DFT results

Formula; Space group; Functional; Cell volume per atom [Å3/atom]; lab value
SiO2; Imma, orthorhombic; HSE06 hybrid DFT; 18.5; SiO2 (P3221): volume 12.56 Å³/atom (298 K, diffraction)
C2H4O2SeS; Pc; r2SCAN+rVV10; 11.4; volume 11.87 Å³/atom (173 K, diffraction)
AgCs2I3; Pnma, orthorhombic; HSEsol; 45.2; volume 45.63 Å³/atom (diffraction)
As2O3; P212121, orthorhombic; r2SCAN+D4; 17.1; As2O3 (P21/c): volume 15.41 Å³/atom (diffraction)
Ga6ZnLi3; R-3m, rhombohedral; r2SCAN meta-GGA; 17.3; -
NiCuNaF6; Pc, monoclinic; r2SCAN+U; 11.7; -
BAsO3; R3; r2SCAN meta-GGA; 32.0; -
HSBr; P21, monoclinic; rev-vdW-DF2; 19.8; -
AlSiP; Pnma, orthorhombic; LAK; 20.9; -
Ag2NiSnS4; I-42m; r2SCAN meta-GGA; 22.2; -
ZnOsV6; Pm-3, cubic; r2SCAN meta-GGA; 13.3; -
MnLi2Ge; Fm-3m, cubic; DFT (PBE); 14.3; -